First-principles data

| compound | symmetry | theory | result | measured |
|---|---|---|---|---|
| Hf | Fm-3m | DFT-PBEsol | polycrystalline P-wave velocity 3.555 km s⁻¹; shear sound speed (polycrystalline) 1.888 km s⁻¹; Debye temperature ΘD from the average sound velocity 225.8 K | Hf (P63/mmc): Debye temperature = 252 K (compiled low-temperature limit); Hf (hcp, P63/mmc): longitudinal speed of sound = 3671 m/s (293 K), transverse speed of sound = 2000 m/s, or 2 km/s |
| NbIr2Al | P4/mmm | DFT-PBEsol | elastic stiffness constant C13 197.7 GPa; elastic stiffness constant C33 403.5 GPa; elastic stiffness constant C44 162.3 GPa; Poisson's ratio (Voigt–Reuss–Hill average) 0.279; polycrystalline P-wave velocity 5.605 km s⁻¹; shear sound speed (polycrystalline) 3.101 km s⁻¹ | - |